CGeSi$_6$ (P3m1), substitutional As impurity at the Ge site, site fraction 1/4
functional: DFT-PBEsol
D(E) averaged from about 0.4 eV below to about 0.4 eV above E$_F$: 0.139 states/eV per atom

paraelectric antimony sulphoiodide, substitutional Sn impurity at the Sb site, site fraction 1/8
functional: r²SCAN+rVV10
net magnetic moment of the simulation cell (spin only): 1 μB
largest on-site spin moment: 0.256 μB

NbTaTe$_6$V (Cm)
functional: MACE-MPA-0 (machine-learned potential)
atomic volume: 27.1 Å3/atom

As$_5$Bi$_3$ (R3m)
functional: DFT-PBEsol
calculated band gap: 0.00 eV

MoNb(100) slab (Cmmm), 9.7 Å thin film
functional: PET-OMAD-S (machine-learned potential)
surface energy per unit area: 3.11 J/m²

O$_4$RuTi (Cmmm)
functional: DFT-PBE
remark: doubtful
largest on-site spin moment: 0.768 μB

wurtzite cadmium(II) telluride(11-20) slab (P6$_3$mc), 9.2 Å thin film
functional: PBE+D3(BJ)
EA: 3.70 eV
experiment: CdTe (F-43m): electron affinity 4.28 eV

LuNi$_2$Sb$_2$Sc(11-20) slab (R3m), 8.6 Å thin film
functional: DFT-PBE
remark: doubtful: it includes the strain energy of another functional's geometry
surface energy per unit area: 1.32 J/m²

CoMnV$_2$ (P4/mmm)
functional: DFT-r2SCAN
remark: doubtful
D(E) averaged from about 0.2 eV below to about 0.2 eV above E$_F$: 0.547 states/eV per atom
⟨v$_F$⟩: 3.029 10⁵ m/s
spin polarization ratio near the Fermi energy: 57.09 %
largest on-site spin moment: 1.379 μB

Au3CuSn4 (C2/m), (100) surface, 5.4 Å film
functional: DFT-PBEsol
surface energy per unit area: 1.00 J/m²

C$_2$Hf$_5$N$_3$ (R-3m)
functional: PET-OMAD-S (machine-learned potential)
E$_{form}$: -1.64 eV per atom

MgS$_3$Sb, 2D form
functional: PBE+D3
E$_{vac}$ − E$_{VBM}$: 6.36 eV

GaInSSe (R3m), 2D form, 2-layer
functional: PET-MAD-S 1.6+D3(BJ) (machine-learned potential)
energy of cleavage: 0.29 J/m²

Ru2CoSn (Fm-3m), neutral Sn-on-Co antisite, 32-atom cell, from the pure elements
functional: PET-OMat-S (machine-learned potential)
ΔE$_f$: -0.52 eV

A15 SbTa$_3$
functional: DFT-PBE
D(E) averaged from about 0.4 eV below to about 0.4 eV above E$_F$: 0.474 states/eV per atom
Voigt–Reuss–Hill shear modulus: 83.37 GPa
Young's modulus (Voigt–Reuss–Hill average): 217.9 GPa
elastic constant C$_{11}$: 358.3 GPa
elastic constant C$_{12}$: 103.3 GPa
elastic constant C$_{44}$: 62.33 GPa

P, sheet, under +0.8% of biaxial strain in its plane
functional: DFT-r2SCAN
E$_{vac}$ − E$_{VBM}$: 5.26 eV

HfS$_2$Te$_2$Zr (Pm), neutral vacant S site (next to 2 Hf and 1 Zr), 24-atom simulation cell, with respect to the elemental phases
functional: PET-OMAD-S (machine-learned potential)
remark: doubtful: it includes the strain energy of another functional's geometry
ΔE$_f$: 3.48 eV

Mg2SnO4 (Pbam)
functional: DFT-PBE
remark: doubtful: it includes the strain energy of another functional's geometry
E$_{form}$: -2.22 eV per atom

ScAlO$_3$ (scandium orthoaluminate) (C2/m)
functional: SevenNet-0 (machine-learned potential)
remark: without LO-TO splitting
highest Γ-point phonon frequency: 743 cm^-1

AlGaP$_2$(001) slab (Pmmn), 21.6 Å thin film
functional: DFT (LDA)
work function Φ: 5.11 eV

MgAg3 (I4/mmm)
functional: PW91
D(E) averaged from about 0.2 eV below to about 0.2 eV above E$_F$: 0.284 states/eV per atom
⟨v$_F$⟩: 12.92 10⁵ m/s

S$_2$TlY (R-3m)
functional: HSE06@PBE
calculated direct band gap: 3.275 eV

zinc-blende HgSe (F-43m), (110) surface, 8.7 Å film
functional: DFT-r2SCAN
average nearest-neighbour interatomic distance: 2.600 angstrom
vertical distance between the film's topmost and bottommost nuclei: 7.017 angstrom
smallest interatomic separation: 2.598 angstrom

AlAs$_2$In$_2$Sb (P3m1), neutral vacant Sb site, 24-atom simulation cell, with respect to the elemental phases
functional: DFT (LDA)
remark: doubtful: it includes the strain energy of another functional's geometry
ΔE$_f$: 2.13 eV